Task: estimate the r2SCAN+rVV10 result for rhombohedral GeSb2S2Te2 (R3m).
Answer: cell volume per atom 27 Å³/atom

Q: What does HSE12s give for RuAlO4 (P21/c) (remark: doubtful)?
A: The cell volume per atom is 9 Å³/atom.

Q: What does r2SCAN meta-GGA give for monoclinic CuYTeS (Cm)?
A: The cell volume per atom is 24 Å³/atom.

Task: estimate the optB86b-vdW result for V5Mo3 (P4/mmm).
Answer: cell volume per atom 14 Å³/atom

Task: estimate the PET-OMat-S (machine-learned potential) result for tetragonal Ag2RuZr (P4/mmm).
Answer: cell volume per atom 17 Å³/atom

Q: What does SOGGA give for rhombohedral HgCd3Sb4P4 (R3m)?
A: The cell volume per atom is 22 Å³/atom.

Task: estimate the PET-OMAD-S (machine-learned potential) result for tetragonal Ga5In2N7 (I-4m2).
Answer: cell volume per atom 12 Å³/atom

Q: What does r2SCAN meta-GGA give for tetragonal CaSiO2S (P4mm)?
A: The cell volume per atom is 13 Å³/atom.

Q: What does HSE06+D3(BJ) give for monoclinic ordered Zr0.5Ti0.5Te2 (P2/m) (-2% uniaxial strain along [001])?
A: The cell volume per atom is 26 Å³/atom.

Task: estimate the r2SCAN meta-GGA result for rhombohedral Zn4BeS4Te (R3m).
Answer: cell volume per atom 20 Å³/atom

Q: What does DFT (PBEsol) give for monoclinic VTa2ZrSi2 (Cm)?
A: The cell volume per atom is 16 Å³/atom.

Q: What does r2SCAN meta-GGA give for rhombohedral RbO3Br (R3m)?
A: The cell volume per atom is 18 Å³/atom.

Task: estimate the DFT (PBEsol) result for La2AgNiSb2 (P-6m2).
Answer: cell volume per atom 25 Å³/atom

Task: estimate the vdW-DF3-opt2 result for trigonal Mo2HfSi2C5 (P3m1).
Answer: cell volume per atom 12 Å³/atom

Task: estimate the DFT (PBEsol) result for orthorhombic perovskite InLaO3.
Answer: cell volume per atom 14 Å³/atom
As measured, it has a volume of 13.97 Å³/atom (295 K, diffraction).

Task: estimate the r2SCAN meta-GGA result for trigonal TiSiC2 (P3m1) (-1% uniaxial strain along [0001]).
Answer: cell volume per atom 12 Å³/atom

Task: estimate the DFT (PBEsol) result for cubic TaKO3 (Pm-3m) (-1.2% uniaxial strain along [001]).
Answer: cell volume per atom 13 Å³/atom
When unstrained TaKO3 (Pm-3m) is measured, the volume is 12.69 Å³/atom (298 K, diffraction).

Q: What does DFT (PBEsol) give for trigonal Al3NAs2 (P3m1)?
A: The cell volume per atom is 18 Å³/atom.

Q: What does Stillinger-Weber (force field) give for 8H-ZnS (-2.4% biaxial strain in the (10-10) plane)?
A: The cell volume per atom is 19 Å³/atom.
Measurements on unstrained ZnS (8-layer polytype, P63mc) find a volume of 19.71 Å³/atom (diffraction).

Q: What does rVV10 give for monoclinic Ti2ZrS3H3Br3 (Cm)?
A: The cell volume per atom is 17 Å³/atom.

Task: estimate the DFT (PBEsol) result for rhombohedral Pb3Ge2Se2Te3 (R3m).
Answer: cell volume per atom 28 Å³/atom

Q: What does optB88-vdW give for rhombohedral ZrSe2 (R-3m) (+0.75% biaxial strain in the (0001) plane)?
A: The cell volume per atom is 27 Å³/atom.

Task: estimate the DFT (PBEsol) result for Li3Zn (P63/mmc).
Answer: cell volume per atom 16 Å³/atom

Q: What does r2SCAN+rVV10 give for orthorhombic AlAuS2 (Pccm)?
A: The cell volume per atom is 22 Å³/atom.